First-principles data

Calculations on GaSc<sub>5</sub>AlN<sub>7</sub> [Cm, #8] with GGA-PBEsol yield a heat of formation of -1.66 eV/atom.

With vdW-DF, we obtain for rhombohedral LaAlO3 [R-3c] (+3% uniaxial strain along [0001], other dimensions held) a calculated band gap E<sub>g</sub> of 3.84 eV. Experiment gives unstrained LaAlO3 (R-3c) a band gap of 5.6 eV (single crystal, optical measurement).

With optB88-vdW, we obtain for Sn<sub>3</sub>SSe<sub>4</sub>Te [P3m1, #156] a density of electronic states g(E) within roughly 0.2 eV on either side of the Fermi level of 0.194 states/eV per atom.

With PET-OMAD-S (machine-learned potential), we obtain for RhHf<sub>2</sub> [I4/mcm, #140] (+1% biaxial strain in the (100) plane) a volume per atom of 18.9 Å³/atom.

With r²SCAN, we obtain for ordered Mg<sub>0.5</sub>Zn<sub>0.5</sub>O [R3m, #160] a CBM effective mass of 0.29 m_0.

Calculations on R8 Si with GFN1-xTB (tight binding) yield a G<sub>Hill</sub> of 44.58 GPa, a Hill-averaged Young's modulus of 110.8 GPa, a total energy with respect to the diamond structure of 177.3 meV/atom, a ν<sub>H</sub> of 0.243, a Vickers hardness H<sub>V</sub> from an empirical formula of 6.732 GPa and an aggregate compressional wave velocity V<sub>P</sub> of 7.481 km/s. In experiments on Si (Fd-3m), the shear modulus is 66.6 GPa (isotropic aggregate from single-crystal elastic constants), the Young's modulus is 163 GPa (single crystal, listed for {111} crack plane) and the longitudinal speed of sound is 8430 m/s. In experiments on Si (diamond cubic, Fd-3m), the Poisson's ratio is 0.28 (300 K, (100) orientation). In experiments on Si (diamond, Fd-3m), the Knoop hardness is 1150 kgf/mm², or 11.28 GPa (300 K).

With GGA-PBE, we obtain for HfSi [Cmcm] a crystal density of 8.537 g/cm^3, a mean nearest-neighbour (NN) spacing of 2.723 Å, a cell length a of 3.738 Å, a unit cell dimension b of 6.460 Å, a lattice parameter c of 6.656 Å and a mean bond length between the Hf site and its 10 nearest neighbours of 3.046 Å. Experimentally, HfSi (FeB type, Pnma) has a density of 10.27 g/cm³.

Calculations on NbLu<sub>3</sub>O<sub>7</sub> [Cmmm, #65] with r²SCAN yield a calculated band gap E<sub>g</sub> of 2.95 eV. Experimentally, NbLu3O7 (alloy, Fm-3m) has a band gap of 3.8 eV (absorption edge in optical transmission).

With r²SCAN+D3(BJ), we obtain for GaSc<sub>2</sub>YN<sub>4</sub> [I4/mmm, #139] a lowest zone-center optical phonon frequency (negative if imaginary) of -168.4 cm⁻¹.

Calculations on Pt<sub>2</sub>NbSe<sub>6</sub> [C2/m, #12] with DFT-LDA yield a density of electronic states g(E) within roughly 0.2 eV on either side of the Fermi level of 0.615 states/eV per atom.

Calculations on Ni3Sn [Fm-3m] with LAK (remark: doubtful: it includes the strain energy of another functional's geometry) yield a heat of formation of 0.05 eV/atom. In experiments on Ni3Sn (MgCd3 type, P63/mmc), the formation enthalpy is -24.6 kcal/mol (298 K).

With GGA-PBEsol, we obtain for ZnCdMg<sub>2</sub>O<sub>4</sub> [Pm, #6] (+0.8% biaxial strain in the (001) plane) a volume per atom of 13.0 Å³/atom.

With revPBE, we obtain for ordered Nb<sub>0.75</sub>Ta<sub>0.25</sub>N [Pm-3m, #221] (on the lattice of Nb3VN4) (remark: doubtful) a density of electronic states g(E) within roughly 0.2 eV on either side of the Fermi level of 0.399 states/eV per atom.

With GGA-PBEsol, we obtain for NaPb3 [P4/mmm] (-2.25% biaxial strain in the (110) plane, other dimensions held) a calculated band gap E<sub>g</sub> of 0.00 eV. In the lab, unstrained NaPb3 (cubic, Pm-3m) shows a band gap of 0 eV (a metal, no gap).

With rigid-ion Morse (force field), we obtain for ZrO2 [P42/nmc] (+3% uniaxial strain along [110]) (remark: doubtful) a volume per atom of 11.2 Å³/atom. Measurements on unstrained ZrO2 (P42/nmc) find a volume of 11.13 Å³/atom (diffraction).

With EAM (force field), we obtain for CuNiCo [Cm, #8] a lowest zone-center optical phonon frequency (negative if imaginary) of 124.1 cm⁻¹.